{"compound": "2H-WS2", "space_group": "P63/mmc", "method": "rev-vdW-DF2", "lowest zone-center optical phonon frequency (negative if imaginary) [cm^-1]": 26.01, "direction-averaged lattice contribution to the thermal conductivity at 300 K [W/m·K]": 121.0, "phonon thermal conductivity perpendicular to the c-axis at 300 K [W/m·K]": 179.8, "lattice thermal conductivity κ_L along c at 300 K [W/m·K]": 3.309, "average κ_L at 300 K (isotopically pure) [W/m·K]": 166.4, "lab value": "thermal conductivity 53 W/(m K) (bilayer), thermal conductivity 124 W/(m K) (in the basal plane, 295 K), thermal conductivity 2.9 W/(m K) (along c, 295 K, frequency-domain thermoreflectance)"}